Calculated properties

Within WC, CaPtSiGe2 (I4mm) (-1.2% biaxial strain in the (110) plane) is found to have a N(E) within ~0.2 eV of E_F of 0.319 states/eV per atom.

Within rev-vdW-DF2, ZrNbMo4 (P-3m1) is found to have a N(E) within ~0.2 eV of E_F of 0.649 states/eV per atom.

Within SevenNet-l3i5 (machine-learned potential), Cd2Hg3Te5 (R3m) (-2% biaxial strain in the (0001) plane) (remark: without LO-TO splitting) is found to have an ω_max(Γ) of 141 1/cm.

Within DFT (PBEsol), PbHg2ZnS4 (I-42m) (remark: doubtful) is found to have a static dielectric constant ε_0 of 16.5.

In2S (Cmcm) (-4.5% biaxial strain in the (001) plane, other dimensions held) was studied in HSE06 hybrid DFT, where its frequency of the lowest Γ-point optical mode (negative values denote imaginary frequencies) equals -55.64 1/cm.

Ga2Al2P3Sb (C2) (at p = 6 GPa) was studied in GFN1-xTB (tight binding), where its frequency of the lowest Γ-point optical mode (negative values denote imaginary frequencies) equals 52.85 1/cm.

Within HSE06 hybrid DFT, Mg6La4CuAg (Fmm2) is found to have a longitudinal sound speed in the polycrystalline material of 3.711 km s⁻¹, a transverse sound velocity v_t of the polycrystalline aggregate of 2.057 km s⁻¹ and an elastic Debye temperature θ_D of 227.5 K.

Within MACE-MPA-0 (machine-learned potential), BaSrCa2P2O (I4mm) (-1% uniaxial strain along [001]) is found to have a volume per atom of 24.8 A^3/atom.

Within HISS, SrSc2In3 (P4/mmm) is found to have a calculated E_g of 0.00 eV.

Within DFT (PBEsol), BeZn3Se4 (I-42m) is found to have a volume per atom of 20.8 A^3/atom.

Within r2SCAN meta-GGA, NaPbIrH6 (P3m1) is found to have a static dielectric constant ε_0 of 25.7.

Within DFT-LDA, NbPtS3Se (P3m1) (remark: doubtful: it includes the strain energy of another functional's geometry) is found to have a formation energy per atom of -0.56 eV per atom.

Within RS-DDH, AlSb (P4_2/mnm) is found to have a calculated minimum direct energy gap of 1.464 eV. Experimentally, AlSb (F-43m) has a smallest direct gap of 2.22 eV (single crystal, 300 K, p-type, electroreflectance).

Within DFT (PBEsol), CdIn2S4 (I-4) (in the CdGa2S4 lattice) is found to have a directionally averaged hole effective mass (harmonic mean) of 0.309 m_0. Experimentally, unstrained CdIn2S4 (Fd-3m) has a hole mass of 0.3 m_e.

Within DFT (PBEsol), CdZn7S4Se4 (P3m1) is found to have a compression modulus of 68 GPa.

Lu2PdAg (P4/mmm) (+1.5% uniaxial strain along [110]) was studied in MACE-MPA-0 (machine-learned potential), where its strain energy equals 1.297 meV/atom and its σ (uniaxial, tension positive) equals 1.295 GPa.

Within r2SCAN meta-GGA, CoPd (P4/mmm) is found to have a N(E) within ~0.4 eV of E_F of 0.858 states/eV per atom, a DOS spin polarization near E_F of -69.46 %, a highest phonon frequency at q = 0 for the cell used in the calculation of 266.6 1/cm and a maximum site-projected spin moment of 2.157 μB. Measurements on CoPd (phase not stated) find an ordered moment of 2 μB (for Co, neutron diffraction).

Within DFT (PBEsol), CdMg2O3 (P3m1) is found to have a calculated E_g of 1.01 eV.

InS (Pnnm) (-1.2% (100) biaxial strain) was studied in DFT (PBEsol) (remark: doubtful: it relaxed to a cell whose proportions differ from the given one's by over 8%), where its volume per atom equals 23.1 A^3/atom. Measurements on unstrained InS (Pnnm) find a volume of 23.29 Å³/atom (diffraction).

CdHg3Se3Te (R3m) was studied in r2SCAN meta-GGA, where its volume per atom equals 30.8 A^3/atom.

CuNbO3 (C2/m) was studied in DFT (PBEsol), where its formation energy per atom equals -1.98 eV per atom.

HfSeH2 (R-3m) was studied in HSE06+D3(BJ), where its formation energy per atom equals -0.89 eV per atom.

Within HISS, Cu2CrS4 (I-42m) is found to have a calculated minimum direct energy gap of 1.631 eV.

Within DFT (PBEsol), V2Ga (I4/mmm) is found to have a N(E) within ~0.2 eV of E_F of 0.905 states/eV per atom, a Fermi velocity averaged over the Fermi surface of 2.692 10⁵ m/s, a shear modulus (VRH average) of 92.61 GPa, a VRH Young's modulus of 235.7 GPa, a c11 of 256.2 GPa and a c12 of 160.6 GPa.

Ta2CuAs4 (P-4m2) (in the Zr2CuAs4 lattice) was studied in HSE06 hybrid DFT, where its N(E) within ~0.2 eV of E_F equals 0.316 states/eV per atom.

Ti3Mo2Al (P4/mmm) was studied in EAM (force field) (remark: doubtful: it relaxed to a cell whose proportions differ from the given one's by over 8%), where its compression modulus equals 129 GPa.

Within PET-OMAD-S+D3(BJ) (machine-learned potential), BeCd4SeTe4 (R3m) is found to have a formation energy per atom of -0.26 eV per atom.

Within SevenNet-0 (machine-learned potential), CoCu3Al2 (Cmmm) is found to have a volume per atom of 12.4 A^3/atom.

Within HSE12, BeZn2CdSeTe3 (Pm) is found to have a volume per atom of 27.0 A^3/atom.

NiCuAl (Imma) was studied in optB86b-vdW (remark: doubtful: it includes the strain energy of another functional's geometry), where its formation energy per atom equals -0.10 eV per atom.

Ti3Fe2Zn (P4/mmm) was studied in HSE06 hybrid DFT, where its formation energy per atom equals -0.03 eV per atom.

Within DFT (PBEsol), SrCa4O5 (C2/m) is found to have a directionally averaged hole effective mass (harmonic mean) of 0.825 m_0, a shear modulus (VRH average) of 73.68 GPa, a VRH Young's modulus of 180.4 GPa, a VRH Poisson's ratio of 0.224 and a longitudinal sound speed in the polycrystalline material of 7.354 km s⁻¹.